Computed values

According to r2SCAN, NaBi(CO₃)₂ (space group #15) has an effective mass of holes at 5° to the bc-plane normal of 2.3 m0, a hole effective mass along the b axis of 5.9 m0 and an effective mass of holes at 5° to the c-axis of 9.4 m0. At the HSE06 level, Ba2La2CoTe2O12 (space group R-3) shows a max abs(m) in Co atomic spheres of 2.63 Bohr magnetons. In experiments on it, the ordered moment is 0.63 μB (for Co, 1.6 K, powder neutron diffraction).